Computed values

(10-10) Zn2ScO2N surface [P-3m1, #164] by DD-RSH-CAM, with the vacuum from r2SCAN+rVV10 => ionisation energy by DD-RSH-CAM 4.86 eV, electron affinity by DD-RSH-CAM 2.30 eV
(110) YbGa5 surface [I4/mmm, #139] by r2SCAN+rVV10 (remark: perhaps lowered by a distortion) => surface energy 0.9 J/m²
calcium-ferrite-type CaGa2O4 [Pnma], neutral O vacancy by DFT (r2SCAN) => change of the net moment by a vacancy 0.00 μB
KAu5 [P6/mmm, #191] by DFT (r2SCAN) => volume 21 Å³ per atom [experimental value: volume 20.75 Å³/atom (diffraction)]
ATS-structured AlPO4 at a temperature of 310 K and a pressure of 0.7 bar, 20% Xe in Kr, desorption at 0.02 bar by VASP (rev-vdW-DF2) => working capacity 0.405 mmol/g, share released 82.8 %
magnesium-doped AlN with a dopant concentration of 10^18 cm⁻³, grown at 1400 °C and anion share 1 by our DFT code (r2SCAN) (remark: an upper limit) => log10 of the compensating charge per cm³ 12
TiPtIn [F-43m, #216] by r2SCAN+rVV10 => largest atomic moment 0.66 μB, magnetisation 0.20 T, size of the spin polarisation at Fermi level 100 %, lead of parallel spins over the best other order 40 meV per magnetic atom
chalcopyrite-type LiPN2 by hybrid DFT (HSE06) => bulk modulus in HSE06 148 GPa, shear modulus in HSE06 109 GPa, Young's modulus in HSE06 262 GPa
La2BiI2 [P-3m1] by rev-vdW-DF2 => net moment 0.0 μB per atom
Si(001) surface with an additional 3 Cl, 1 P and 1 Si atoms (configuration 480666) by our DFT code (PBEsol) => energy from the start -0.32 eV
(100) B2 ZrRu surface by r2SCAN+rVV10 => surface energy 2.8 J/m²
Al2O3: α-Al2O3 with 1 C and 1 H added, and 1 Al and 2 O removed, in charge state +2, structure 9c46ce by our DFT code (PBEsol) => energy from the start -1.17 eV
TlCaP3O9 [P-6c2, #188] by DFT (r2SCAN) => density 3.69 g/cm³, energy above competing phases -2 meV/atom, cohesive energy 5.31 eV/atom
niobium-doped WSe2 with a dopant concentration of 10^17.7 cm⁻³, grown at 1100 °C with anion share 0.7 and a hydrogen partial pressure of 10^−2.5 bar by our DFT code (r2SCAN) => log10 of the holes per cm³ 17.52, log10 of the compensating charge per cm³ 13.9, supersaturation -1.49 eV
CdGa2Se2S2 [R-3m, #166] by HSE06+D3 => calculated band gap 1.8 eV [experimental value: CdGa2Se2S2 (phase not stated): band gap 2.67 eV (300 K, direct, absorption)]
TmMgPt [P-62m, #189] by DFT (r2SCAN) => density 10.51 g/cm³, energy above competing phases -70 meV/atom, states at Fermi level 0.66 per eV per atom